{"compound": "bismuth iridium niobium sulfide (BiIr2NbS8)", "space_group": "Pmn2_1, orthorhombic", "system": "two-dimensional (2D) nanosheet, 1 layer", "method": "HSE06", "remark": "doubtful", "ionization potential (IP) [eV]": 6.34}
{"compound": "Pb2SeTe", "space_group": "R-3m", "system": "(11-20) surface, 4.4 Å film", "method": "revTPSS", "computed band-gap energy [eV]": 1.41, "measured": "bulk PbSe0.5Te0.5 (alloy, Fm-3m): band gap 0.3 eV (300 K, optical gap)"}
{"compound": "BCT-zinc oxide", "system": "Cu dopant on a Zn site (Cu_Zn), 12.5% Cu", "method": "GGA-PBEsol", "lattice parameter a [Å]": 5.542, "unit-cell parameter c [Å]": 3.211, "average distance from the dopant site to its 4 nearest neighbors [Å]": 1.984, "relative change in mean atomic volume [%]": -0.115}
{"compound": "Nb-Co-Ni compound NbCo2Ni", "space_group": "P4/mmm, tetragonal", "method": "r²SCAN", "DOS within ~0.4 eV of E_F [states/eV per atom]": 0.410, "highest spin moment of any atom [μB]": 0.621}
{"compound": "MgO", "space_group": "R-3m", "system": "neutral O vacancy, under -2.4% of biaxial strain in the (111) plane, 32-atom cell", "method": "HSE06", "computed maximum bandgap in the neighbourhood of the Fermi energy [eV]": 4.322, "computed energy separation between the highest filled and lowest empty states [eV]": 4.322, "measured": "undoped MgO (rock-salt, Fm-3m): band gap 7.8 eV (approximate)"}
{"compound": "fluorite calcium fluoride", "system": "neutral O interstitial defect (O_i), 24-atom cell, Ca-rich", "method": "revPBE", "E_form [eV]": 3.43}
{"compound": "K2PtF6", "space_group": "P-3m1", "method": "GGA-PBE", "cell volume per atom [Å3/atom]": 15.9, "measured": "volume 14.81 Å³/atom (diffraction)"}
{"compound": "TiTaGe2Si2", "space_group": "C2", "system": "Hf substituting for Ta, 1 in 6", "method": "GGA-PBEsol", "lattice parameter a [Å]": 4.894, "b [Å]": 8.430, "unit-cell parameter c [Å]": 4.991, "average distance from the dopant site to its 14 nearest neighbors [Å]": 2.901, "relative change in mean atomic volume [%]": 0.792}
{"compound": "ε-gallium selenide", "system": "two-dimensional (2D) nanosheet, 1 layer", "method": "LDA", "electron affinity χ [eV]": 3.90, "measured": "GaSe (phase not stated): electron affinity 3.35 eV"}
{"compound": "SiGe", "space_group": "R-3m", "system": "(11-20) surface, 5.9 Å film, hydrogen-capped", "method": "GGA-PBEsol", "slab thickness between the outermost non-H nuclei [Å]": 3.959, "shortest distance between non-H atoms [Å]": 2.350}
{"compound": "zirconium molybdenum sulfide (ZrMoS4)", "space_group": "P-6m2, hexagonal", "system": "neutral S vacancy (V_S) (next to 3 Mo), 54-atom cell", "method": "GFN1-xTB (tight binding)", "DOS within ~0.4 eV of E_F [states/eV per atom]": 0.250}
{"compound": "Sn2S3Se", "space_group": "Imm2, orthorhombic", "system": "neutral Se vacancy (V_Se), 24-atom cell", "method": "HSE06", "computed maximum bandgap in the neighbourhood of the Fermi energy [eV]": 1.031, "computed energy separation between the highest filled and lowest empty states [eV]": 1.031}
{"compound": "Ag2As2S3Te2Se", "space_group": "Cm", "method": "PET-OMat-S (machine-learned potential)", "incompressibility [GPa]": 11}
{"compound": "tantalum molybdenum selenide (TaMoSe4)", "space_group": "P-6m2, hexagonal", "system": "W dopant on a Mo site (W_Mo), under -0.75% of biaxial strain in the (0001) plane, 1 in 4", "method": "rev-vdW-DF2", "DOS within ~0.4 eV of E_F [states/eV per atom]": 0.371}
{"compound": "TaZrSe2Te2", "space_group": "P2/m, monoclinic", "system": "neutral Zr vacancy (V_Zr), 24-atom cell, from the pure elements", "method": "PET-MAD-S 1.6 (machine-learned potential)", "E_form [eV]": 4.02}
{"compound": "(11-20) WSiC2 surface", "space_group": "P6_3mc, hexagonal", "system": "6.2 Å film", "method": "GGA-PBE", "average distance from each atom to its closest neighbor [Å]": 1.892, "vertical distance between the film's topmost and bottommost nuclei [Å]": 4.792, "smallest interatomic separation [Å]": 1.806}
{"compound": "InGa2Al2As5", "space_group": "Cm", "method": "GGA-PBEsol", "lattice parameter a [Å]": 7.045, "b [Å]": 4.067, "unit-cell parameter c [Å]": 16.81}
{"compound": "alpha-germanium selenide", "system": "two-dimensional (2D) nanosheet, 1 layer", "method": "LDA", "electron affinity χ [eV]": 3.71, "measured": "GeSe (Pnma): electron affinity 4.27 eV (ionisation energy less the band gap)"}
{"compound": "SnWS2Se2", "space_group": "P3m1, trigonal", "system": "Mo dopant on a W site (Mo_W), 1 in 4", "method": "LDA", "DOS within ~0.4 eV of E_F [states/eV per atom]": 0.248}
{"compound": "boron phosphide", "system": "(110) slab, about 11 Å thick", "method": "r2SCAN+rVV10", "electron affinity χ [eV]": 5.29}
{"compound": "(11-20) cesium nickel chloride surface", "space_group": "P6_3/mmc, hexagonal", "system": "14.2 Å film", "method": "r²SCAN", "remark": "doubtful: it includes the strain energy of another functional's geometry", "surface energy per unit area [J/m2]": 0.22}
{"compound": "Ta-V compound TaV", "space_group": "Cmmm, orthorhombic", "system": "(100) facet, 8.0 Å film", "method": "GGA-PBE", "DOS within ~0.2 eV of E_F [states/eV per atom]": 1.137}
{"compound": "W2S3Se", "space_group": "Pm", "system": "sheet, 1 layer", "method": "r2SCAN+rVV10", "remark": "doubtful: it includes the strain energy of another functional's geometry", "heat of formation [eV per atom]": -0.81}
{"compound": "zirconium tin platinum sulfide (Zr2SnPtS8)", "space_group": "C2/m, monoclinic", "system": "two-dimensional (2D) nanosheet, 1 layer", "method": "PBE0@PBE", "computed band-gap energy [eV]": 2.49}
{"compound": "scandium aluminum nitride (Sc2AlN3)", "space_group": "Immm, orthorhombic", "system": "(001) facet, 9.2 Å film", "method": "GGA-PBE", "electron affinity χ [eV]": 2.34}
{"compound": "magnesium indium titanium nitride (MgIn2TiN4)", "space_group": "P-6m2, hexagonal", "system": "(11-20) facet, 8.8 Å film", "method": "GGA-PBE", "electron affinity χ [eV]": 3.99}
{"compound": "Y3Sb2P", "space_group": "Immm, orthorhombic", "method": "MACE-MPA-0 (machine-learned potential)", "incompressibility [GPa]": 67}
{"compound": "copper gallium indium oxide (Cu2GaInO4)", "space_group": "P-3m1, trigonal", "system": "neutral antisite Ga on the Cu sublattice (Ga_Cu), 32-atom cell, from the pure elements", "method": "GGA-PBEsol", "E_form [eV]": -0.14}
{"compound": "yttrium orthovanadate", "space_group": "I4_1/amd, tetragonal", "system": "Cd dopant on an Y site (Cd_Y), 16.7% Cd", "method": "BLYP+U", "remark": "doubtful: the moment doesn't fit the electron count, so bands are partly filled on this k-mesh", "M_tot per cell [μB]": 0.819, "highest spin moment of any atom [μB]": 0.066}
{"compound": "(010) Cd3SeTe2 surface", "space_group": "Imm2, orthorhombic", "system": "20.2 Å film", "method": "LDA", "remark": "doubtful: it includes the strain energy of another functional's geometry", "surface energy per unit area [J/m2]": 0.34}
{"compound": "Ag5Cl3IBr", "space_group": "Imm2, orthorhombic", "method": "GGA-PBEsol", "average distance d_avg from Br to the 6 nearest atoms [Å]": 2.849}
{"compound": "tantalum molybdenum nitride (TaMo3N4)", "space_group": "P-6m2, hexagonal", "method": "r²SCAN", "heat of formation [eV per atom]": -0.69}